| compound | symmetry | case | theory | remark | result | experiment |
|---|---|---|---|---|---|---|
| AlGaO3 | R3 | Cl replacing O (site 2 of 2), sublattice concentration 1/24 | DFT (PBEsol) | - | a 4.986 Å; unit cell dimension c 14.17 Å; mean distance between the dopant and its 4 nearest neighbours 2.415 Å; change in average atomic volume 5.038 % | - |
| γ-N4Si3 | - | Al replacing Si (4-fold site), sublattice concentration 1/12 | SevenNet-0 (machine-learned potential) | - | ΔE_sub 0.4 eV | - |
| ordered Sn0.5Si0.5C (11-20) | R3m | slab thickness = 6.7 Å | HSE06@PBE | - | valence band maximum below the vacuum level 5.4 eV | - |
| Li3As | Fm-3m | (110) surface, 19.5 Å film | DFT (PBE) | - | calculated E_g 1.2 eV | - |
| C6LiNa5 | Imm2 | - | DFT (PBEsol) | - | G_Hill 12.02 GPa; VRH-averaged elastic modulus E 32.03 GPa; largest normal-mode wavenumber at the simulation cell's Brillouin-zone center 1881 1/cm; energy relative to the composition-weighted average of LiC and NaC in their Immm forms 25.05 meV atom⁻¹; Poisson's ratio (Voigt–Reuss–Hill average) 0.332; polycrystalline P-wave velocity 5.433 km s⁻¹ | - |
| ordered Hf1.5Zr0.5WN3 | R3 | - | DFT (PBEsol) | - | formation energy per atom -1.1 eV per atom | - |
| ordered Ga0.75Al0.25As0.75Sb0.25 (010) | Cm | slab thickness = 8.2 Å | HSE06@PBE | - | calculated minimum direct energy gap 1.890 eV | - |
| beta-tin Si | - | - | SCC-DFTB (tight binding) | - | volume per atom 17 Å³ per atom | Si (Fd-3m): volume = 20.02 Å³/atom (diffraction) |
| ordered SnTe0.375S0.125Se0.5 | - | nanosheet | DFT-LDA | - | average nearest-neighbor distance ⟨d_NN⟩ 2.739 Å; height difference Δz between the highest and lowest atoms 2.983 Å; a 8.544 Å; average distance from S to the nearest atom 2.545 Å; average distance from Te to the nearest atom 2.894 Å | - |
| α-HgI2 | P42/nmc | sheet, 2 layers | PBE+D3(BJ) | - | calculated minimum direct energy gap 1.495 eV | bulk HgI2 (tetragonal, P42/nmc): band gap = 2.13 eV (300 K, direct) |
| BiSbSe3 (100) | Pnma | slab thickness = 5.8 Å | HSE06@PBE | - | electron affinity (EA) 4.3 eV | - |
| C2MoSi (11-20) | R3m | slab thickness = 4.7 Å | PET-OMAD-S (machine-learned potential) | - | γ_surf 2.1 J m⁻² | - |
| rock salt GdN (001) | - | slab thickness = 10.0 Å | DFT (PBE) | - | electronic density of states near the Fermi level (within about 0.2 eV) 0.016 states/eV per atom; maximum atom-resolved spin moment 6.797 Bohr magnetons | - |
| Al6Zn | R-3m | Fe replacing Al (site 1 of 3), sublattice concentration 1/24 | DFT (PBE) | - | a 2.840 Å; unit cell dimension c 47.93 Å; mean distance between the dopant and its 12 nearest neighbours 2.776 Å; change in average atomic volume -2.245 % | - |
| C4CrTi4V | C2/m | - | DFT-LDA | - | a 14.09 Å; lattice parameter b 2.965 Å; unit cell dimension c 5.127 Å | - |
| CoFe | - | (110) thin film, ~8 Å thick, outermost Co replaced by Al | DFT-LDA | - | workfunction 4.6 eV | - |
| rock salt SSr (001) | Fm-3m | slab thickness = 17.7 Å | r2SCAN meta-GGA | - | calculated minimum direct energy gap 2.745 eV | bulk SSr (NaCl structure, Fm-3m): smallest direct gap = 4.83 eV (2 K, at X) |
| CeFe2LaSi2 | P4mm | Ba replacing La, sublattice concentration 1/4 | DFT (PBEsol) | - | ΔE_sub 1.4 eV | - |
| Ag4Br3Cl | Pm-3m | - | DFT (PBE) | - | bulk modulus B_0 40 GPa | - |
| AgCuIn4 (100) | I422 | slab thickness = 10.3 Å | vdW-DF-cx | doubtful: it includes the strain energy of another functional's geometry | γ_surf 0.8 J m⁻² | - |
| α-SiZr | Pnma | W replacing Zr, 6.25% W-doped | DFT (PBEsol) | - | a 6.888 Å; lattice parameter b 3.764 Å; unit cell dimension c 5.250 Å; mean distance between the dopant and its 7 nearest neighbours 2.697 Å; change in average atomic volume -1.511 % | - |
| NbN | - | (10-10) film, about 10 Å thick, with Ta for the outermost Nb | PBE+rVV10L | - | electronic density of states near the Fermi level (within about 0.2 eV) 0.456 states/eV per atom | - |
| ordered GaTe0.5Se0.5 | Cm | nanosheet, 2 monolayers | DFT-LDA | doubtful | valence band maximum below the vacuum level 5.2 eV | - |
| NiAs-type PtSb | P63/mmc | neutral Sb vacancy, periodic cell with 32 atoms | DFT (PBE) | - | electronic density of states near the Fermi level (within about 0.4 eV) 0.507 states/eV per atom | - |
| TiW3 (100) | C2/m | slab thickness = 8.9 Å | DFT-LDA | - | electronic density of states near the Fermi level (within about 0.2 eV) 0.996 states/eV per atom | - |
| ordered SnGe0.5Si1.5N4 | Pm | - | HSE06@PBE | - | calculated E_g 3.2 eV | - |
| ordered SrSe0.5S0.5 | P4/mmm | - | PET-OMAD-S+D3(BJ) (machine-learned potential) | - | volume per atom 27 Å³ per atom | - |
| GaAlS3 | C2/m | neutral Ga-on-Al antisite, 30-atom cell, from the pure elements | PBEsol+D3 | doubtful: it includes the strain energy of another functional's geometry | E_form 1.2 eV | - |
| hcp Mn (0001) | P63/mmc | slab thickness = 8.0 Å | DFT (PBEsol) | doubtful | workfunction 5.1 eV | Mn (I-43m): work function = 4 eV (approximate value) |
| Si6VW2 (001) | Fmmm | slab thickness = 6.8 Å | RPBE | doubtful: it includes the strain energy of another functional's geometry | γ_surf 2.1 J m⁻² | - |
| NbO4Y (001) | P2/c | slab thickness = 8.0 Å | SevenNet-l3i5 (machine-learned potential) | - | γ_surf 0.8 J m⁻² | - |
| ordered Ge0.125Si0.875 | R3 | As replacing Si (site 1 of 3), -1.5% (0001) biaxial strain ({111} of the parent cubic lattice), 1 out of 28 replaced | SevenNet-l3i5 (machine-learned potential) | - | ΔE_sub -0.2 eV | - |